DFT results

Crystal & Space group & System & Functional & Theoretical bandgap energy [eV] & lab value \\
\hline
HfTiO$_{4}$ & No. 7 & (010) surface plane, 14.2 Å film & vdW-DF-cx & 2.7 & HfTiO4 (orthorhombic, Pbcn): optical gap 3.42 eV (film, annealed, indirect allowed transition, XPS Hf:Ti 0.38:0.62, optical absorption) \\
Ta$_{2}$NbCo$_{9}$ & No. 164 & (0001) surface plane, 6.3 Å film & PBE & 0.0 & - \\
C54 TiSi$_{2}$ & No. 70 & (010) surface plane, 6.2 Å film & PW91 & 0.0 & bulk TiSi2 (face-centred orthorhombic, Fddd): band gap 0 eV (a metal, no gap) \\
ZnCdGeSiO6 & R3 & - & LDA & 2.7 & - \\
Nb$_{3}$Br$_{8}$ & No. 166 & free-standing 2D crystal, 2 layers & HSE06@PBE & 0.3 & bulk Nb3Br8 (layer-dimerized low-temperature phase, R-3m): optical gap 0.37 eV (single crystal, FTIR transmission spectroscopy) \\
3R-MoSe2 & R3m & sheet, 3 layers & LDA (VWN) & 0.9 & MoSe2 (3-layer polytype, R3m): optical gap 1.4 eV (nanostructure, 2 layers, 4 K, photoluminescence) \\
tetragonal LaOBiS$_{2}$ & - & free-standing 2D crystal, 2 layers & HSE06@PBE & 1.0 & bulk LaOBiS2 (tetragonal layered, CeOBiS2 type, P4/nmm): band gap 1.0 eV (powder, diffuse reflectance) \\
Y2Sc3N5 & C2/m & (100) surface, 9.5 Å film & PBEsol & 0.3 & - \\